| crystal | space group | case | observed | theory | remark | result |
|---|---|---|---|---|---|---|
| Cl₆IrLiTl | P312 | - | - | r²SCAN | - | V/N 24.8 A^3/atom |
| Cl₆KRbZr | I4̄ | - | - | LAK | - | V/N 28.3 A^3/atom |
| Li2Au2SeS | C2/m | +0.5% biaxial strain in the (010) plane | - | PET-MAD-S 1.6 (machine-learned potential) | - | V/N 23.7 A^3/atom |
| Cr₄InNiSe₈ | F4̄3m | uniaxial [001] strain of +2.25% | - | r²SCAN | - | mass per unit volume 5.617 g/cc; average nearest-neighbor distance ⟨d_NN⟩ 2.505 Å; shortest In–X distance (X in the first shell) 2.564 Å; longest In bond length in the first coordination shell 2.564 Å; average lateral strain -0.840 % |
| Ni2Si | Pnma | -1% uniaxial strain along [010] | Ni2Si (Pnma): a = 4.992, b = 3.741, c = 7.061 Å (on the paper's own axes); unstrained Ni2Si (Pnma): density 7.2 g/cm³ (290 K) | r²SCAN | - | a 4.971 Å; cell length b 3.657 Å; cell length c 7.022 Å; mass per unit volume 7.570 g/cc; average nearest-neighbor distance ⟨d_NN⟩ 2.292 Å; shortest Si–X distance (X in the first shell) 2.282 Å |
| ordered MnRu₂Sb₀.₂₅As₀.₇₅ | Pm3̄m | -2.25% [001] uniaxial strain, lateral dimensions fixed | - | PET-OMat-S (machine-learned potential) | - | strain energy 6.490 meV/atom; uniaxial tensile stress (negative in compression) -6.649 GPa |
| Au₅InPd₆ | P2/m | - | - | MACE-MPA-0 (machine-learned potential) | without LO-TO splitting | highest Γ-point phonon frequency 166 1/cm |
| Mo₄NiTa | Cmmm | - | - | r²SCAN | - | mass per unit volume 11.23 g/cc; average nearest-neighbor distance ⟨d_NN⟩ 2.674 Å; a 4.486 Å; cell length b 9.310 Å; cell length c 4.413 Å; average distance from the Ni site to its 8 nearest neighbors 2.737 Å |